Calculated properties

Formula & Symmetry & System & Theory & Remark & Result & expt. \\
\hline
W2CuGaAl4 & P42/mcm & - & r²SCAN & - & density 8.82 g/cm³; energy above competing phases 30 meV/atom; cohesive energy 4.78 eV/atom; states at Fermi level 0.14 per eV per atom & - \\
ordered CsIn$_{0.5}$Ga$_{0.5}$Te$_2$ & I$\bar{4}$2m & - & r2SCAN+rVV10 & - & density 5.29 g/cm³; energy above competing phases 19 meV/atom; cohesive energy 3.05 eV/atom & - \\
tantalum tungsten gallium carbide Ta$_4$WGa$_3$C & P6$_3$22 & - & r²SCAN & - & net magnetic moment 0.0 μB/atom & - \\
zirconium palladium antimonide ZrPdSb & Pnma & - & r²SCAN & - & Fermi velocity 3.42 10⁵ m/s & - \\
rock-salt TiN & Fm$\bar{3}$m & - & r²SCAN & - & volume 9 Å³/atom & volume = 9.51 Å³/atom (diffraction) \\
Sr2AlNbO6 & Fm-3m & - & Meep, on r2SCAN with the gap of HSE06 & - & wire-grid extinction ratio at 193 nm 25.9 dB; wire-grid transmittance at 193 nm 28 % & - \\
zinc beryllium telluride Zn$_7$BeTe$_8$ & F$\bar{4}$3m & - & r2SCAN+rVV10 & - & bulk modulus 53 GPa & - \\
Ti$_3$C$_2$Se & P$\bar{3}$m1 & - & PBEsol & - & bulk modulus 196 GPa & - \\
Rb2O & P-3m1 & - & optB86b-vdW & - & net magnetic moment 0.0 μB/atom & - \\
V$_2$CH & P$\bar{3}$m1 & (01$\bar{1}$2) surface & r²SCAN & - & work function 3.5 eV & - \\
tantalum niobium nitride TaNb$_2$N$_4$ & P4/mmm & - & r2SCAN, for the best-conducting or the mean polarisation & - & energy of the lowest plasmon for the best-conducting or the mean polarisation 1.80 eV & - \\
YSb3Se6 & P21/c & - & r2SCANh & - & calculated least direct gap 2.17 eV; density 5.14 g/cm³; energy above competing phases 23 meV/atom & - \\
chalcopyrite ZnSiSb$_2$ & - & carriers: electrons & PBEsol, with HSE06's band energies & not converged & electron mobility from full matrix elements, along the best axis 1000 cm²/(V s); electron mobility in the basal plane, where the crystal is tetragonal, trigonal or hexagonal 960 cm²/(V s); electron mobility along c, where the crystal is tetragonal, trigonal or hexagonal 1000 cm²/(V s); weighted electron mobility, the mobility times the density-of-states mass to the power 3/2 620 cm²/(V s); momentum relaxation time of electrons 160 fs & - \\
Sr3LaO4 & I4/mmm & - & r²SCAN & - & least plasma energy over polarisations 3.30 eV; ratio of the second-greatest to the greatest of the three principal plasma energies 1; share of sunlight that a flat surface absorbs 52 %; transmittance of daylight through a film 200 nm thick 19 %; plasmonic quality −ε1/ε2 at 555 nm 0.00; reflectance at 555 nm 5 % & - \\
Ba$_3$Ca$_2$Ge$_2$N$_6$ & C2/m & (11$\bar{1}$) surface & r²SCAN & - & surface energy 0.7 J/m2 & - \\
ordered TlIn$_{0.5}$Ga$_{0.5}$Te$_2$ & P4$_2$/mcm & - & r2SCAN+rVV10 & - & lattice thermal conductivity in its best direction at 300 K by the Boltzmann equation in r2SCAN 1.06 W/(m K) & - \\